Calculated properties

tetragonal AsScTe in P4/nmm, No. 129, Ge<sub>As</sub> defect, 1 in 8
functional: DFT-LDA
density of states within about 0.4 eV of the Fermi energy: 0.317 states/eV per atom

cubic RuTa<sub>3</sub> in Fm-3m, No. 225, Ta<sub>Ru</sub><sup>0</sup> defect, 32-atom cell
functional: r2SCAN meta-GGA
density of states within about 0.4 eV of the Fermi energy: 0.637 states/eV per atom

trigonal Mo<sub>3</sub>S<sub>7</sub>SnTe in P3m1, No. 156, Sc<sub>Mo</sub> defect (site 1 of 3), 1 in 9
functional: N12
density of states within about 0.4 eV of the Fermi energy: 0.191 states/eV per atom

orthorhombic Ca<sub>2</sub>ClCs<sub>2</sub>F<sub>3</sub>H<sub>2</sub> in Fmmm, No. 69
functional: HISS
v<sub>t</sub> (polycrystal): 2.585 km s⁻¹
θ<sub>D</sub> from elastic constants: 308.4 K

monoclinic ordered ZnSe<sub>0.5</sub>Te<sub>0.5</sub> in Cm, No. 8, (010) face, 10.4 Å film
functional: r²SCAN+D4
computed electronic band gap: 2.16 eV
measured: bulk ZnSe0.5Te0.5 (alloy, F-43m): band gap = 2.3 eV

orthorhombic HgS<sub>3</sub>Se<sub>2</sub>Zn<sub>4</sub> in Imm2, No. 44, (100) face, 5.9 Å film
functional: DFT (PBEsol)
computed electronic band gap: 1.60 eV

monoclinic InSe<sub>3</sub>Y in P2<sub>1</sub>/m, No. 11, (010) face, 14.5 Å film
functional: r2SCAN meta-GGA
avg. NN distance r<sub>NN</sub>: 2.654 Å
film thickness (nucleus to nucleus): 13.12 Å
shortest interatomic distance d<sub>min</sub>: 2.480 Å

tetragonal Ge<sub>2</sub>LaRh<sub>4</sub> in P4<sub>2</sub>/mnm, No. 136, (001) face, 9.7 Å film
functional: DFT (PBEsol)
electron work function: 4.21 eV

monoclinic F<sub>6</sub>Ge<sub>2</sub>Pb in C2/m, No. 12, (010) face, 10.4 Å film
functional: OFR2
EA: 2.27 eV

tetragonal Al<sub>3</sub>Ti in I4/mmm, No. 139, Au<sub>Al</sub> defect (site 5 of 5), 4.17% Au
functional: r2SCAN meta-GGA
density of states within about 0.4 eV of the Fermi energy: 0.407 states/eV per atom

monoclinic MoS<sub>6</sub>Te<sub>4</sub>W<sub>4</sub> in Cm, No. 8
functional: r²SCAN+D3(BJ)
computed smallest valence-to-conduction band gap at the same k-point: 1.388 eV

trirutile-type NiO<sub>6</sub>Ta<sub>2</sub>
functional: PBEsol+SOC
largest local spin magnetic moment μ<sub>spin</sub>: 1.542 μB
maximum magnitude of the site-projected orbital moment: 0.150 μB
measured: ordered moment = 1.93 μB (for Ni, at 2 K, by neutron diffraction, on a powder)